| Formula | Space group | Theory | Remark | Result | experiment |
|---|---|---|---|---|---|
| cubic tetramanganese nitride | Pm-3m | SevenNet-l3i5 (machine-learned potential) | - | G_VRH 87.62 GPa; polycrystalline Young's modulus (Hill) 225.6 GPa; elastic tensor component C11 402.0 GPa; elastic tensor component C12 64.00 GPa; elastic tensor component C44 54.61 GPa | - |
| orthorhombic Ni3Cu3Sb2 | Pmm2 | PET-OMat-S (machine-learned potential) | - | G_VRH 38.70 GPa; polycrystalline Young's modulus (Hill) 105.8 GPa; isotropic Poisson ratio (VRH) 0.367; longitudinal sound speed in the polycrystalline material 4.469 km/s; polycrystalline transverse sound velocity 2.046 km/s; Debye temperature derived from elastic moduli 286.9 K | - |
| hexagonal KSn2AsBr2 | P-6m2 | DFT-PBE | doubtful | G_VRH 12.09 GPa; polycrystalline Young's modulus (Hill) 31.70 GPa; elastic tensor component C11 38.18 GPa; elastic tensor component C12 22.39 GPa; elastic tensor component C13 19.29 GPa; elastic tensor component C33 56.04 GPa | - |
| Os6Al2C | P4/mmm | MACE-MPA-0 (machine-learned potential) | - | G_VRH 69.60 GPa; polycrystalline Young's modulus (Hill) 193.0 GPa; elastic tensor component C11 399.0 GPa; elastic tensor component C12 204.7 GPa; elastic tensor component C13 259.1 GPa; elastic tensor component C33 315.6 GPa | - |
| anatase-type tin dioxide | - | DFT-PBEsol | - | G_VRH 50.93 GPa; polycrystalline Young's modulus (Hill) 137.7 GPa; elastic tensor component C11 297.9 GPa; elastic tensor component C12 72.71 GPa; elastic tensor component C13 114.5 GPa | SnO2 (P42/mnm): shear modulus 101.8 GPa (single crystal, average of measured elastic constants), Young's modulus 230 GPa (typical, dense ceramic) |
| rhombohedral SnSi4C5 | R3m | PET-OMat-S (machine-learned potential) | - | G_VRH 151.5 GPa; polycrystalline Young's modulus (Hill) 354.4 GPa; elastic tensor component C11 394.0 GPa; elastic tensor component C12 74.97 GPa; elastic tensor component C13 51.40 GPa; elastic tensor component C33 467.1 GPa | - |
| ScAlP2 | P3m1 | PET-OMat-S (machine-learned potential) | - | G_VRH 15.00 GPa; polycrystalline Young's modulus (Hill) 41.89 GPa; elastic tensor component C11 91.54 GPa; elastic tensor component C12 48.14 GPa; elastic tensor component C13 55.88 GPa; elastic tensor component C33 104.6 GPa | - |
| trigonal Cd2HgS2Se | P3m1 | Stillinger-Weber (force field) | - | G_VRH 32.11 GPa; polycrystalline Young's modulus (Hill) 81.45 GPa; elastic tensor component C11 104.0 GPa; elastic tensor component C12 36.20 GPa; elastic tensor component C13 34.40 GPa; elastic tensor component C33 109.7 GPa | - |
| Mg3Cd | Pm-3m | CHGNet 0.3.0 (machine-learned potential) | - | G_VRH 7.26 GPa; polycrystalline Young's modulus (Hill) 20.39 GPa; elastic tensor component C11 41.39 GPa; elastic tensor component C12 32.27 GPa; elastic tensor component C44 9.92 GPa; isotropic Poisson ratio (VRH) 0.404 | - |
| trigonal MgSnAs2 | P3m1 | SevenNet-l3i5 (machine-learned potential) | - | G_VRH 14.31 GPa; polycrystalline Young's modulus (Hill) 38.74 GPa; elastic tensor component C11 68.03 GPa; elastic tensor component C12 38.75 GPa; elastic tensor component C13 29.60 GPa; elastic tensor component C33 67.06 GPa | - |
| wurtzite AlP | P63mc | DFT-PBE | - | G_VRH 45.68 GPa; polycrystalline Young's modulus (Hill) 115.7 GPa; elastic tensor component C11 149.7 GPa; elastic tensor component C12 55.80 GPa; elastic tensor component C13 40.47 GPa | - |
| cubic indium phosphide | F-43m | DFT-PBE | - | G_VRH 31.78 GPa; polycrystalline Young's modulus (Hill) 81.19 GPa; relative energy vs. the R-3m polymorph -105.4 meV per atom | shear modulus 33 GPa, Young's modulus 89 GPa |
| tetragonal CaOsO2S | P4/mmm | MACE-MPA-0 (machine-learned potential) | doubtful: it relaxed to a cell whose proportions differ from the given one's by over 8% | G_VRH 49.92 GPa; polycrystalline Young's modulus (Hill) 134.5 GPa; elastic tensor component C11 267.9 GPa; elastic tensor component C12 140.9 GPa; elastic tensor component C13 69.34 GPa; elastic tensor component C33 243.1 GPa | - |
| NiCoB2 | Pmn21 | SevenNet-l3i5 (machine-learned potential) | - | G_VRH 86.42 GPa; polycrystalline Young's modulus (Hill) 235.9 GPa | - |
| monoclinic WMoO6 | P21 | SevenNet-l3i5 (machine-learned potential) | - | G_VRH 48.59 GPa; polycrystalline Young's modulus (Hill) 111.7 GPa; isotropic Poisson ratio (VRH) 0.149; longitudinal sound speed in the polycrystalline material 4.678 km/s; polycrystalline transverse sound velocity 3.005 km/s; Debye temperature derived from elastic moduli 402.9 K | - |
| orthorhombic ScTaIn2As2 | F222 | PET-OMAD-S (machine-learned potential) | - | G_VRH 55.23 GPa; polycrystalline Young's modulus (Hill) 141.5 GPa; isotropic Poisson ratio (VRH) 0.281; longitudinal sound speed in the polycrystalline material 4.516 km/s; polycrystalline transverse sound velocity 2.493 km/s; Debye temperature derived from elastic moduli 310.8 K | - |